{"formula": "KCuZrSe3", "sg": "No. 63", "xc": "DFT-HSE06", "computed band gap Eg [eV]": 0.98, "observed": "band gap 0.9 eV (powder, diffuse reflectance)"}
{"formula": "CuBeP", "sg": "No. 216", "xc": "LAK", "computed band gap Eg [eV]": 1.03}
{"formula": "pyrite-type SiP2", "sg": "No. 205", "xc": "DFT-r2SCAN", "computed band gap Eg [eV]": 0.00, "observed": "SiP2 (phase not stated): band gap 2.0 eV"}
{"formula": "Sr3As14", "sg": "No. 14", "xc": "r2SCAN+rVV10", "computed band gap Eg [eV]": 1.29}
{"formula": "double perovskite Ba2ScNbO6", "xc": "DD-r2SCANH with spin-orbit coupling", "computed band gap Eg [eV]": 4.96}
{"formula": "GaB2F7", "sg": "P1", "xc": "DFT-HSE06", "computed band gap Eg [eV]": 6.81}
{"formula": "Cs2BiInBr6", "sg": "No. 87", "xc": "DFT-HSE06", "computed band gap Eg [eV]": 1.12}
{"formula": "Hg3W7P2S12", "sg": "No. 174", "xc": "DFT-HSE06", "computed band gap Eg [eV]": 1.82}
{"formula": "NbCl5", "sg": "No. 12", "xc": "DFT-HSE06", "computed band gap Eg [eV]": 3.29}
{"formula": "RbHg(CO3)F", "sg": "No. 187", "xc": "DD-r2SCANH with spin-orbit coupling", "computed band gap Eg [eV]": 3.16}
{"formula": "Ge5H2I2", "sg": "P-3m1", "xc": "G0W0 with spin-orbit coupling", "computed band gap Eg [eV]": 1.29}
{"formula": "KGaSe2", "sg": "I4/mcm", "xc": "r2SCAN+rVV10", "computed band gap Eg [eV]": 2.41}
{"formula": "LiLu2S4", "sg": "No. 227", "xc": "DFT-r2SCAN", "computed band gap Eg [eV]": 0.00}
{"formula": "RhSbS", "sg": "P213", "xc": "DFT-r2SCAN", "computed band gap Eg [eV]": 1.10}
{"formula": "Sr8H8I5Br3", "sg": "No. 99", "xc": "DFT-HSE06", "computed band gap Eg [eV]": 4.33}
{"formula": "ZnAl2O4 spinel", "xc": "DFT-HSE06", "computed band gap Eg [eV]": 5.99}
{"formula": "Na4HgAs2", "sg": "No. 166", "xc": "DFT-HSE06", "computed band gap Eg [eV]": 1.22}
{"formula": "ordered Mg0.4Zn0.6Se0.2S0.8", "sg": "No. 119", "xc": "DFT-HSE06", "computed band gap Eg [eV]": 3.47}
{"formula": "PNS", "sg": "No. 24", "xc": "DFT-HSE06", "computed band gap Eg [eV]": 3.60}
{"formula": "Na2MgSnS4", "sg": "P2/m", "xc": "G0W0 with spin-orbit coupling", "computed band gap Eg [eV]": 2.25}
{"formula": "LiTiTe2", "sg": "No. 164", "xc": "DFT-HSE06", "computed band gap Eg [eV]": 0.20}
{"formula": "HgAs2O6", "sg": "P-31m", "xc": "DD-r2SCANH with spin-orbit coupling", "computed band gap Eg [eV]": 3.54}
{"formula": "Y2SiI", "sg": "No. 164", "xc": "DFT-r2SCAN", "computed band gap Eg [eV]": 0.00}
{"formula": "rhombohedral perovskite CsGeI3", "xc": "DD-r2SCANH with spin-orbit coupling", "computed band gap Eg [eV]": 1.18, "observed": "band gap 1.63 eV"}
{"formula": "Ge3TeS2", "sg": "Pnma", "xc": "DFT-HSE06", "computed band gap Eg [eV]": 1.40}
{"formula": "Na3NbS4", "sg": "No. 217", "xc": "DFT-HSE06", "computed band gap Eg [eV]": 2.70}
{"formula": "HfTe5", "sg": "No. 63", "xc": "r2SCAN+rVV10", "computed band gap Eg [eV]": 0.00, "observed": "band gap 0.03 eV (single crystal, Arrhenius fit of resistivity)"}
{"formula": "LuAgCdSe3", "sg": "No. 156", "xc": "DFT-PBEsol", "computed band gap Eg [eV]": 0.48}
{"formula": "L12 YbIn3", "xc": "DFT-r2SCAN", "computed band gap Eg [eV]": 0.00}
{"formula": "NaNb2O4Br3", "sg": "No. 35", "xc": "DFT-HSE06", "computed band gap Eg [eV]": 1.59}
{"formula": "Rb4Hg3Sn3F18", "sg": "No. 12", "xc": "r2SCAN+rVV10", "computed band gap Eg [eV]": 2.85}
{"formula": "SiNCl", "sg": "No. 59", "xc": "DFT-HSE06", "computed band gap Eg [eV]": 4.20}